First-principles data

With DFT (PBEsol), we obtain for Na7Lu8PdS16 (sodium lutetium palladium sulfide) (R3m) a mean atomic volume of 21 Å³ per atom.

Calculations on SrGaGeH (P3m1) with hybrid DFT (HSE06) yield a calculated Eg of 1.0 eV.

Calculations on the (110) surface of LiPtIn2 intermetallic (Fm-3m) with DFT (r2SCAN) yield a surface energy of 0.7 J/m^2.

Calculations on Mg26FeO27 (Fm-3m) with DFT (r2SCAN) yield a mean atomic volume of 9 Å³ per atom.

Calculations on Y2AsSe (P4/mmm) with r2SCAN+rVV10 yield a formation energy per atom of -2.0 eV atom⁻¹.

With DFT (r2SCAN), we obtain for zinc-blende GaAs (F-43m) a formation energy per atom of -0.5 eV atom⁻¹. In the lab, it shows a formation enthalpy of -17.7 kcal/mol (298 K).

Calculations on full-Heusler AlAu2Sc with DFT (r2SCAN) yield a bulk modulus B0 of 129 GPa.

Calculations on CaIr2Ge2 (I4/mmm) with r2SCAN+rVV10 yield a formation energy per atom of -0.7 eV atom⁻¹.

With DFT (r2SCAN), we obtain for the (331) surface of ScAu2In (Fm-3m) a work function of 4.3 eV.

Calculations on GeSi31 (I-43m) with hybrid DFT (HSE06) yield a calculated Eg of 1.1 eV.

Calculations on a niobium atom occupying a gallium lattice site in monoclinic Ga2O3 with the study of a defect in HSE06 (on r2SCAN's structures) yield a HSE06-calculated depth ΔE of the deepest defect level from the closer of Ec and Ev of 1.39 eV.

Calculations on a rhodium atom occupying a zirconium lattice site in Zr2ON2 (C2/m) with the study of a defect (r2SCAN, against HSE06's band edges) yield a ΔHf of the defect at EF = E_VBM + Eg/2 in its most favorable growth limit of 3.46 eV, a defect PL peak position of 1.11 eV and a classical capture barrier of 0.54 eV.

With r2SCAN+rVV10, we obtain for a (211)-oriented L21 AlHfCu2 surface a surface energy of 2.2 J/m^2.

With r2SCAN+rVV10, we obtain for OsB2 (P63/mmc) a calculated Eg of 0.0 eV. In experiments on OsB2 (Pmmn), the band gap is 0 eV (a metal, no gap).

With r2SCAN+rVV10, we obtain for LiSn3 intermetallic (I4/mmm) a bulk modulus B0 of 48 GPa.

Calculations on Cu26Au intermetallic (Fm-3m) with DFT (r2SCAN) yield a mean atomic volume of 12 Å³ per atom.